Computed values

Within rev-vdW-DF2, hexagonal CoNi<sub>4</sub>Cu<sub>5</sub> in P-6m2 (-1.5% (0001) biaxial strain) (remark: doubtful) is found to have a mean density of states in a window of roughly ±0.2 eV centred on E<sub>F</sub> of 1.121 states/eV per atom, an E<sub>strain</sub> of 6.528 meV/atom and a ⟨σ<sub>∥</sub>⟩ (tension positive) of -6.492 GPa. PbSnCl6 in Pmma was studied in LDA (remark: doubtful: it includes the strain energy of another functional's geometry), where its formation energy per atom equals -0.92 eV atom⁻¹. Within PBE, LiAgIn2S4 in I-4 is found to have a formation energy per atom of -0.71 eV atom⁻¹. ScN in P63mc (on the lattice of InN) was studied in PW91, where its lowest q = 0 optical phonon frequency ν<sub>opt</sub> (minus sign if imaginary) equals 168.7 cm^-1. Within SCAN, HfNbIr2O8 in C2/m (-1% uniaxial strain along [001]) is found to have a mean density of states in a window of roughly ±0.4 eV centred on E<sub>F</sub> of 0.270 states/eV per atom. Within HSEsol, full-Heusler NbFe2Al in Fm-3m (remark: doubtful: the step to a band edge, which was taken from another method's bands, may not hold here) is found to have a computed E<sub>g</sub>^dir of 1.666 eV. Within PBE, hexagonal WMoN<sub>2</sub>Br<sub>2</sub> in P-6m2 (remark: doubtful: it includes the strain energy of another functional's geometry) is found to have a formation energy per atom of 0.38 eV atom⁻¹. Within PBE, hexagonal Y<sub>2</sub>InGaO<sub>6</sub> in P-6m2 is found to have an electron effective mass of 0.39 mₑ. Within PET-OMAD-S (machine-learned potential), monoclinic Ga<sub>4</sub>Se<sub>3</sub>Te<sub>3</sub> in C2 (remark: without LO-TO splitting) is found to have a highest Γ-point phonon frequency of 245 cm^-1. Within PBE, AuCu3-type LuGa<sub>3</sub> is found to have a mean density of states in a window of roughly ±0.2 eV centred on E<sub>F</sub> of 0.381 states/eV per atom and a mean Fermi velocity ⟨v<sub>F</sub>⟩ of 8.028 10⁵ m/s. tetragonal Sr<sub>2</sub>HfZrO<sub>6</sub> in P4/mcc was studied in PBEsol, where its electron effective mass equals 0.67 mₑ. C15 MgZn<sub>2</sub> was studied in r2SCAN+SOC, where its lowest q = 0 optical phonon frequency ν<sub>opt</sub> (minus sign if imaginary) equals 85.25 cm^-1. Within LDA, 3C-SiC in F-43m is found to have an incompressibility of 230 GPa. When it is measured, the bulk modulus is 224 GPa (β (cubic)). Within MACE-MPA-0+D3(BJ) (machine-learned potential), rhombohedral ZnSiN<sub>2</sub> in R3m is found to have a volume of 10.6 Å³/atom. Cu2Co3Ni3 in R-3m (at 10 GPa) was studied in PBE, where its relative change in volume ΔV/V<sub>0</sub> equals -4.858 %. TaPtSe4 in P2/m (at 6 GPa) was studied in PBE+D3(BJ), where its volume equals 19.6 Å³/atom. Within PBEsol, Li2TaNbO6 in R3 (+0.75% biaxial strain in the (11-20) plane) is found to have a reciprocal of the direction-averaged inverse hole effective mass of 1.937 mₑ, an E<sub>strain</sub> of 0.782 meV/atom and a ⟨σ<sub>∥</sub>⟩ (tension positive) of 1.971 GPa. tetragonal Eu<sub>2</sub>CdZn in P4/mmm (external pressure of 3 GPa) was studied in r2SCAN, where its net spin moment equals 3.51 μ_B/atom. Within PBE, orthorhombic In<sub>3</sub>AsSb<sub>2</sub> in Imm2 is found to have a lattice parameter a of 4.576 Å, a unit-cell parameter b of 13.72 Å, a cell parameter along the c axis of 6.451 Å, a D<sub>calc</sub> of 5.437 g/cm3 and a mean distance to the closest neighbouring atom of 2.740 Å. Within PBE+U, triclinic K<sub>3</sub>Mn<sub>2</sub>FeO<sub>6</sub> in P-1 is found to have a lattice parameter a of 6.390 Å, a unit-cell parameter b of 7.542 Å and a cell parameter along the c axis of 8.656 Å. Within LDA, 1T-HfS2 in P-3m1 (-3.6% biaxial strain in the (0001) plane) is found to have an E<sub>strain</sub> of 32.99 meV/atom and a ⟨σ<sub>∥</sub>⟩ (tension positive) of -7.390 GPa. Within PET-MAD-S 1.6+D3(BJ) (machine-learned potential), α-cristobalite SiO<sub>2</sub> is found to have a volume of 13.7 Å³/atom. Measurements on it find a volume of 14.11 Å³/atom (10 K, diffraction). Within LDA, an ultrathin sheet of Ge<sub>2</sub>SeTe (remark: doubtful) is found to have an electron effective mass of 0.40 mₑ. Within rigid-ion Morse (force field), monoclinic Ba<sub>2</sub>SrTi<sub>3</sub>O<sub>9</sub> in Cm (+0.75% (001) biaxial strain) (remark: doubtful) is found to have a volume of 12.7 Å³/atom. orthorhombic Pb<sub>2</sub>SbVO<sub>6</sub> in Amm2 was studied in SCAN, where its mean density of states in a window of roughly ±0.2 eV centred on E<sub>F</sub> equals 0.245 states/eV per atom, its spin polarization near the Fermi level equals 82.87 % and its largest on-site spin moment equals 1.573 Bohr magnetons. hexagonal Zr<sub>6</sub>AlSiC<sub>4</sub> in P-6m2 was studied in PBE, where its formation energy per atom equals -0.84 eV atom⁻¹. Within CHGNet 0.3.0 (machine-learned potential), tetragonal TiIrO<sub>4</sub> in I-4m2 (under uniaxial strain of +2% in the [110] direction) is found to have a volume of 12.1 Å³/atom. rhombohedral Nb<sub>2</sub>WMo<sub>2</sub> in R-3m (-2% (0001) biaxial strain) was studied in PBEsol (remark: doubtful), where its E<sub>strain</sub> equals 14.54 meV/atom. Within GW (G₀W₀@LDA), h-BN in P6<sub>3</sub>/mmc (-1% (0001) biaxial strain) is found to have a computed E<sub>g</sub>^dir of 5.057 eV. Experiment gives BN (hexagonal (layered), P63/mmc) a smallest direct gap of 6.42 eV (film, 300 K, photocurrent excitation spectroscopy). orthorhombic InGa<sub>2</sub>P<sub>3</sub> in Imm2 (+1% (001) biaxial strain) was studied in PBEsol, where its lattice parameter a equals 3.976 Å, its unit-cell parameter b equals 11.95 Å, its cell parameter along the c axis equals 5.541 Å, its D<sub>calc</sub> equals 4.380 g/cm3, its mean distance to the closest neighbouring atom equals 2.389 Å and its shortest Ga–neighbor distance in the first coordination shell equals 2.362 Å. monoclinic TaSbO<sub>5</sub> in Pm (-4.5% (001) biaxial strain, out-of-plane dimension fixed) was studied in PBEsol, where its static dielectric constant equals 14.6. Within PET-OMAD-S (machine-learned potential), trigonal GaAlBN<sub>3</sub> in P3m1 (remark: without LO-TO splitting) is found to have a highest Γ-point phonon frequency of 1079 cm^-1.